Calculated properties

## trigonal MgMo₅O₃₆Y₁₈ in P3, trigonal
r2SCAN+U results
density: 5.24 g/cm³
energy above competing phases: 11 meV/atom

## tetragonal W₅Si₃ (pentatungsten trisilicide) in P4/nmm, tetragonal
DFT-LDA results
volume: 14.1 Å³/atom

## LiCu15B16OSe31 in P1
r2SCANh results
volume: 16.7 Å³/atom

## monoclinic CsFNbO₆TiY in P2₁, monoclinic
HSE06 hybrid DFT results
volume: 14.7 Å³/atom

## rhombohedral Ag₅Sr₃ in R3̄m, rhombohedral
r2SCAN+rVV10 results
magnetic moment: 0.00 μB/atom

## TiAl3-type Ga₃Nb(112) surface
r2SCAN meta-GGA results
adsorption energy of whole H2 in r2SCAN: -0.78 eV

## rhombohedral Re₅Sc₃W(101̄1) surface in R3̄m, rhombohedral
r2SCAN meta-GGA results
work function: 3.42 eV

## orthorhombic Ir₅Nb₃ in Amm2, orthorhombic
r2SCAN meta-GGA results
magnetic moment: 0.00 μB/atom

## MnPd15S16 in I-4
r2SCAN meta-GGA results
volume: 17.5 Å³/atom

## tetragonal Ta₂Te in P4/nmm, tetragonal
r2SCAN+rVV10 results
magnetic moment: 0.00 μB/atom

## triclinic CrC₇O₅NHF₂ in P1̄, triclinic
r2SCAN+rVV10 results
volume: 13.1 Å³/atom
measured: volume = 13.96 Å³/atom (128 K, diffraction)

## triclinic Mg₂₂O₂₇Ti₆ in P1̄, triclinic
r2SCAN meta-GGA results
largest atomic moment: 0.38 μB
magnetisation: 0.00 T
lead of parallel spins over the best other order: -11 meV per magnetic atom

## NdThGeTaO8 in C2
r2SCAN meta-GGA results
formation energy: -3.25 eV/atom

## monoclinic F₆₄HgSb₁₆Zn₇ in C2/m, monoclinic
rev-vdW-DF2 results
density: 4.83 g/cm³
energy above competing phases: 26 meV/atom

## triclinic Ag₃CuIn₂O₂₄S₆ in P1̄, triclinic
r2SCANh results
density: 4.23 g/cm³
energy above competing phases: 9 meV/atom

## triclinic In₃₀MoS₈Se₄₀Y in P1, triclinic
r2SCAN+rVV10 results
bulk modulus: 45 GPa